Computed values

[r2SCAN+rVV10] BaSrPtO3 (space group C2/m): electron effective mass = 0.42 electron masses
[GGA-PBEsol] Ba5SrZn2 (space group I4/mmm, tetragonal): longitudinal speed of sound in a polycrystal = 2.520 km/s, transverse speed of sound in a polycrystal = 1.525 km/s, elastic Debye temperature = 142.3 K
[r²SCAN] B2 TiRu (space group Pm-3m, cubic), shear strain of +6.75% between the [001] and [110] directions: mean distance to the nearest neighbour = 2.571 Å, shortest distance from Ti to its first shell of neighbours = 2.571 Å, longest distance from Ti to its first shell of neighbours = 2.740 Å
[SCAN+rVV10] NiGe (space group P4/nmm, tetragonal), -4.5% equibiaxial strain in (110): density of states within about 0.2 eV of the Fermi level = 0.307 states/eV per atom, mean Fermi velocity = 5.912 10⁵ m/s, energy relative to the unstrained cell = 74.98 meV/atom, mean in-plane stress, positive in tension = -23.76 GPa
[PBEsol+SOC] PdNiO2 (space group R-3m): density of states within about 0.2 eV of the Fermi level = 0.636 states/eV per atom
[WC] BeTe (space group F-43m), -1.2% biaxial strain in the (110) plane: energy relative to the unstrained cell = 2.831 meV/atom, mean in-plane stress, positive in tension = -1.667 GPa
[LDA] Sr2STe (space group R3m, rhombohedral), in the unit cell of Ba2STe: computed smallest direct gap = 1.693 eV
[Stillinger-Weber (force field)] β-GaN, -1.2% equibiaxial strain in (110): volume = 11.3 Å³ per atom; vs observed: unstrained GaN (P63mc): volume = 11.52 Å³/atom (diffraction)
[r²SCAN] CsNO2 (space group Imm2, orthorhombic): computed smallest direct gap = 2.967 eV
[r²SCAN] Zr2AuGa (space group I4/mmm): formation energy = -0.56 eV per atom
[GGA-PBEsol] monoclinic Cu2SnS3, [001] axis strained uniaxially by +0.5%: lowest optical phonon at the zone centre (negative if imaginary) = 55.94 cm⁻¹
[GGA-PBEsol] ScAuSe2 (space group P-3m1, trigonal) (remark: doubtful: the cell is unstable against strain in DFT): elastic constant C11 = 112.0 GPa, elastic constant C12 = 62.99 GPa, elastic constant C13 = 70.40 GPa, elastic constant C33 = 141.0 GPa, elastic constant C44 = -14.08 GPa
[r²SCAN] Hg2STe (space group P3m1, trigonal), in the unit cell of Cd2STe: computed band gap = 0.00 eV
[HSE06] SnWMoS6 (space group Cm, monoclinic): computed smallest direct gap = 0.987 eV
[HSE06] Mg3Zn2Se2Te3 (space group R3m, rhombohedral), +2% equibiaxial strain in (10-10): computed band gap = 1.70 eV
[HSE06] In4BAs2PSb2 (space group Cm, monoclinic), -2.4% equibiaxial strain in (001): computed band gap = 0.40 eV